At the PBE level, Hf2CN (No. 166) shows an a-axis lattice constant of 3.248 Å, a unit-cell parameter c of 15.92 Å, a volumetric mass density of 13.11 g/cm^3, a mean distance to the closest neighbouring atom of 2.291 Å, a shortest Hf–neighbor distance in the first coordination shell of 2.285 Å and a first-shell Hf bond distance (max.) of 2.310 Å. At the Stillinger-Weber (force field) level, ordered Cd0.4Hg0.6Se0.4Te0.6 (No. 44) ((001)-plane biaxial strain: +3%) shows a volume per atom of 32.1 Å^3/atom. According to revPBE, YScGaN3 (I4mm) has a formation energy of -1.17 eV/atom. At the MACE-MPA-0 (machine-learned potential) level, wurtzite BeSe ((0001)-plane biaxial strain: -1.5%) shows a ΔE vs. the undeformed cell of 4.672 meV atom⁻¹ and a mean in-plane stress σ_∥ (positive = tensile) of -2.833 GPa. At the HSE06 level, ilmenite-type MnGeO3 (at a pressure of 5 GPa) shows a net spin moment of 0.00 Bohr magnetons per atom. When GaS (P63/mmc) is measured, the smallest direct gap is 2.8 eV (298 K, approximate one-photon absorption edge). At the PBE+D3(BJ) level, GaS (No. 186) shows a calculated min. direct gap of 1.566 eV. According to PBE, Co3NiGeSi3 (R3) (on the lattice of Co3PtGeSi3) has a density of electronic states g(E) within roughly 0.2 eV on either side of the Fermi level of 0.442 states/eV per atom. At the r2SCAN level, PtCoGeSi (No. 11) shows a formation energy of -0.46 eV/atom. According to WC, InAlO3 (No. 161) has an average electron effective mass of 0.27 m_0. At the PBE+D3(BJ) level, Sr2BrI3 (P3m1) shows a bulk modulus B_0 of 13 GPa. At the r2SCAN level, thortveitite-type Mn2P2O7 ((100)-plane biaxial strain: -0.5%) shows a net spin moment of 0.91 Bohr magnetons per atom. According to r2SCAN, GaAlO3 (No. 155) (in the InAlO3 lattice) has an arithmetic mean of the Voigt and Reuss shear moduli of 63.76 GPa, a Young's modulus (Voigt–Reuss–Hill average) of 162.5 GPa, a C11 of 236.3 GPa, a C12 of 100.5 GPa and a C13 of 29.88 GPa. According to LDA, SbVS4 (No. 187) (NM calculation) (remark: doubtful: it includes the strain energy of another functional's geometry) has an energy relative to the solution obtained from ferromagnetic initial spins of -33.84 meV per V atom. At the PBE+D3(BJ) level, InTaS2Se2 (Pm) (+1% biaxial strain in the (100) plane) shows an a-axis lattice constant of 5.811 Å, a lattice constant b of 3.652 Å, a unit-cell parameter c of 6.750 Å, a volumetric mass density of 6.011 g/cm^3, a mean distance to the closest neighbouring atom of 2.526 Å and a shortest Ta–neighbor distance in the first coordination shell of 2.399 Å. According to r2SCAN, Cu3In2AlO6 (No. 12) has a calculated min. direct gap of 1.641 eV. Experiment gives In0.5Ga0.5P (alloy, F-43m) a highest zone-centre phonon of 372 cm⁻¹ (infrared transmission). At the PBEsol level, ordered In0.5Ga0.5P (No. 156) (remark: without LO-TO splitting) shows a highest optical phonon frequency at Γ of 353 cm^-1. At the PBE level, CsLiMoO4 (No. 82) shows a static ε_r of 6.6. At the PBE level, ordered Ga0.5Al0.5P0.5Sb0.5 (No. 24) shows a volume per atom of 25.2 Å^3/atom. When CaHfO3 (Pnma) is measured, the formation enthalpy is -433 kcal/mol (298 K). According to PBEsol, cubic CaHfO3 (remark: doubtful) has a formation energy of -3.35 eV/atom. In the lab, AlB2 (P6/mmm) shows a highest zone-centre phonon of 980 cm⁻¹ (hexagonal AlB2-type, Raman scattering). At the PBE level, AlB2 (No. 191) (remark: without LO-TO splitting) shows a highest optical phonon frequency at Γ of 974 cm^-1. At the SevenNet-l3i5 (machine-learned potential) level, ordered CsI0.5Br0.5 (No. 225) shows a bulk modulus B_0 of 10 GPa. At the LDA level, Pb2SnNbO6 (No. 123) shows a density of electronic states g(E) within roughly 0.2 eV on either side of the Fermi level of 0.343 states/eV per atom. At the LDA level, Heusler VMn2Al (remark: doubtful: the average over energy may be far from the value at the Fermi level itself, and can even change the other way) shows a spin polarisation in the vicinity of the Fermi level of -69.56 %. At the PBE+D3(BJ) level, cadmoselite (CdSe) ((11-20)-plane biaxial strain: +1.6%) shows a frequency of the lowest Γ-point optical mode (negative values denote imaginary frequencies) of 29.24 cm^-1.